First-principles data

Q: What does r2SCAN meta-GGA give for Ti$_2$Pt$_9$In (P4/mmm, #123)?
A: The volume is 15.5 Å³/atom.

Task: estimate the HSE06 hybrid DFT result for Si$_{P}$ in Cu$_3$PSe$_4$ (I-42m, #121) (1 of 4 replaced).
Answer: calculated widest gap near the Fermi level 0.791 eV and calculated gap between filled and empty levels 0.000 eV
Measurements on undoped Cu3PSe4 (Pmn21) find a band gap of 1.35 eV (optical band gap).

Task: estimate the HSE06 hybrid DFT result for Ba$_2$SbH (P4/nmm, #129).
Answer: volume 32.0 Å³/atom

Q: What does r2SCAN meta-GGA give for Zn substituting for Pt (5-fold site) in CaPt2GaSi (Cmme) (1 in 12)?
A: The mean distance from the doped site to its 5 nearest neighbours is 2.552 Å and the change in volume per atom is -0.070 %.

Q: What does SevenNet-0 (machine-learned potential) give for Pb$_{Cd}^{0}$ in K$_2$CdPbO$_4$ (P2/m, #10) (32-atom cell, μ$_i$ = μ$_i$(pure element))?
A: The formation energy is -0.24 eV.

Task: estimate the r2SCAN meta-GGA result for Ge$_9$C (Cm, #8).
Answer: density of states within about 0.4 eV of the Fermi level 0.051 states/eV per atom

Q: What does DFT (PBEsol) give for Ta$_4$Co$_3$Ir$_3$Al$_6$ (Fmm2, #42)?
A: The formation energy is -0.34 eV/atom.

Task: estimate the DFT (PBEsol) result for Mg$_2$Cd$_3$SSe$_4$ (Cm, #8).
Answer: onset of strong absorption (10 per μm) 2.690 eV, reflectance at 589 nm 21.82 %, refractive index at 589 nm 2.718, extinction coefficient at 589 nm 0.286, refractive index at 193 nm 2.036 and extinction coefficient at 193 nm 1.594